Calculated properties

ScCrF6 (R-3) was studied in r2SCAN meta-GGA, where its net spin moment equals 0.0 μ_B/atom.
Within HSE06 hybrid DFT, BaCu4CdO4 (C2221) is found to have a theoretical minimum direct energy gap of 1.75 eV.
beta-SrGe(PO4)2 was studied in r2SCAN meta-GGA, where its crystallographic density Dx equals 3.97 g cm⁻³, its decomposition energy (negative if stable) equals -23 meV per atom and its energy of cohesion equals 5.48 eV per atom.
Within PBEsol+DMFT at 600 K, Lu2Mn13O16 (C2/m) (double counting: following, kelvin: 600) is found to have a relative DMFT spectral weight of the magnetic ions at the poorer gap edge (taken as 0 for no gap or a gap set by a wide band) of 0.0 % and a site-averaged persistent magnetic moment μ_Mn in DMFT of 4.8 μ_B.
CsYO2 (R-3m) was studied in DFT (PBE), where its crystallographic density Dx equals 5.60 g cm⁻³, its decomposition energy (negative if stable) equals -6 meV per atom and its energy of cohesion equals 5.40 eV per atom.
Within r2SCAN meta-GGA, TaNb2C3 (P63/mmc) is found to have an atomic volume of 11 Å³/atom.
zirconium orthogermanate (ZrGeO4) (I41/a) was studied in r²SCAN+rVV10, where its atomic volume equals 10 Å³/atom. Experiment gives ZrGeO4 (I41/a) a volume of 10.41 Å³/atom (diffraction).
Within r2SCAN meta-GGA, Ta2Re3Si4 (P21/c) is found to have an atomic volume of 14 Å³/atom.
Sc3VH11 (P4/mmm) was studied in r2SCAN meta-GGA, where its net spin moment equals 0.0 μ_B/atom.
NbAu5Ga2 (Pbam) was studied in r2SCAN meta-GGA, where its compression modulus equals 107 GPa.
Within r2SCAN meta-GGA, Zr2TiTe3 (P63/mmc) is found to have an atomic volume of 24 Å³/atom.
Within r²SCAN+U, CoVO4 (Imma) (no spin) is found to have an atomic volume of 10 Å³/atom.